magnesium zinc oxide (MgZnO2) (P3m1), (11-20) slab, 6.6 Å film by PBE -> ionisation energy 5.8 eV
ZrSiC2(11-20) (R3m), 9.9 Å film by PET-OMat-S (machine-learned potential) -> surface energy per unit area 1.0 J m-2
WSTe (R3m), 2D sheet, 1 layer by LDA (remark: doubtful) -> ionisation energy 4.5 eV
hcp Sc(0001), 10.2 Å film by rSCAN -> density of states within about 0.2 eV of the Fermi energy 2.390 states/eV per atom
Bi2Sb2Se2STe3, sheet by HSE06 -> calculated E_gap 1.0 eV
Al-Cu compound AlCu (C2/m) by PBE -> average volume per atom 14 Å³ per atom
Hf3TiC2N2(110) (P4mm), 4.5 Å film by r2SCAN -> density of states within about 0.2 eV of the Fermi energy 0.321 states/eV per atom
Mg4SeTe3(11-20) (P3m1), 9.0 Å film by MACE-MPA-0+D3(BJ) (machine-learned potential) -> surface energy per unit area 0.4 J m-2
CsRbCl2 (P4/mmm), (110) surface, 10.1 Å film by PBEsol -> ⟨d_NN⟩ 3.301 Å, separation of the film's two opposite outermost atomic planes 6.863 Å, minimum nearest-neighbour distance 3.236 Å
WSBr (F-43m) by PBE -> bulk modulus B 58 GPa
magnesium zinc oxide (MgZn3O4) (P3m1), F_{O} center (site 2 of 4), 1 in 16 by PBEsol -> calculated widest band gap in the vicinity of the Fermi level 1.027 eV, calculated E_LUMO − E_HOMO 0.000 eV [observed: Mg0.25Zn0.75O (alloy, wurtzite, P63mc): band gap = 3.8 eV (film, 300 K, optical absorption)]
Pb3Sn2Se2S3 (C2/m) by LDA -> calculated E_gap 0.3 eV
titanium oxide (TiO2) (Pnma), (010) slab, 9.4 Å film by RPBE (remark: doubtful: it includes the strain energy of another functional's geometry) -> surface energy per unit area 0.3 J m-2 [observed: TiO2 (rutile, P42/mnm): mean surface energy = 2.2 J/m² (anhydrous surface)]
titanium iridium silicide (TiIrSi2) (Pmn2_1), (100) slab, 7.9 Å film by PBE -> workfunction 4.7 eV
titanium indium oxide (TiInO3) (R3c) by LDA (remark: doubtful: it includes the strain energy of another functional's geometry) -> formation energy per atom -2.6 eV/atom
CsRbK2Nb4O12 (I4/mmm) by r2SCAN+rVV10 -> conduction-band effective mass 0.42 m₀
hollandite-type KIr4O8 (I4/m), neutral B_{i} center, 26-atom cell, from the pure elements by PBE -> defect formation enthalpy ΔH_f 0.0 eV
Ni2GeSi(001) (P2_1/m), 11.5 Å film by PBE -> ⟨d_NN⟩ 2.312 Å, separation of the film's two opposite outermost atomic planes 10.45 Å, minimum nearest-neighbour distance 2.270 Å
lithium nickel phosphide (LiNiP), thin (100)-oriented layer, about 8 Å thick (on the ordered crystal's own axes), with Ag for the outermost Li by PBE -> calculated E_gap 0.0 eV
β-Si3N4, Sb_{Si} center, 1 in 12 by PBEsol (remark: doubtful) -> total magnetization of the cell 0.500 μ_B, largest on-site spin moment 0.072 μ_B
lithium molybdenum carbide (LiMoC2) (R-3m), (11-20) slab, 7.7 Å film by r2SCAN -> workfunction 4.8 eV
CGeSi6 (P3m1), As substituting for Ge, 1 in 4 by PBE -> density of states within about 0.4 eV of the Fermi energy 0.136 states/eV per atom
BaSr3Ca2Mo2O12 (P-4m2) by r2SCAN -> crystal density 5.020 g/cm^3, ⟨d_NN⟩ 2.145 Å, cell parameter a 5.869 Å, c-axis lattice parameter 8.298 Å, average bond length from Ba to its 12 closest atoms 2.961 Å, average bond length from Sr to its 12 closest atoms 2.932 Å
Hf-Sn compound HfSn2, thin (0001)-oriented layer, about 13 Å thick, with Pb for the outermost Sn by WC -> workfunction 4.0 eV
titanium tin sulfide (TiSnS4) (Imma), (110) slab, 5.1 Å film by PBEsol -> surface energy per unit area 0.4 J m-2
Y2GeSiO7 (Cm), neutral Ge_{Si} center, 55-atom cell, from the pure elements by SevenNet-0 (machine-learned potential) -> defect formation enthalpy ΔH_f 3.4 eV
Cs-Rb-Au compound CsRb3Au4 (P4/mmm) by AM05 -> elastic stiffness constant C13 7.05 GPa, elastic stiffness constant C33 20.73 GPa, elastic stiffness constant C44 7.65 GPa, Poisson's ratio from the Hill-averaged bulk and shear moduli 0.238
SnSi4C2Ge3 (Cm), neutral V_{Si} center (site 3 of 4), 30-atom cell by PBEsol -> density of states within about 0.4 eV of the Fermi energy 0.208 states/eV per atom
scandium aluminum indium oxide (Sc2AlInO6) (Cm) by PBE -> hole conductivity effective mass (directional harmonic mean) 2.463 m₀
CdCuGe (Ima2), (010) surface, 9.5 Å film by PBE (remark: doubtful: it includes the strain energy of another functional's geometry) -> surface energy per unit area 0.8 J m-2
beta1-NiZn(110) (P4/mmm), 3.8 Å film by r2SCAN -> ⟨d_NN⟩ 2.429 Å, separation of the film's two opposite outermost atomic planes 2.265 Å, minimum nearest-neighbour distance 2.406 Å
Cd2AsCl (P3m1), (11-20) surface, 6.7 Å film by PBE -> ⟨d_NN⟩ 2.585 Å, separation of the film's two opposite outermost atomic planes 5.144 Å, minimum nearest-neighbour distance 2.534 Å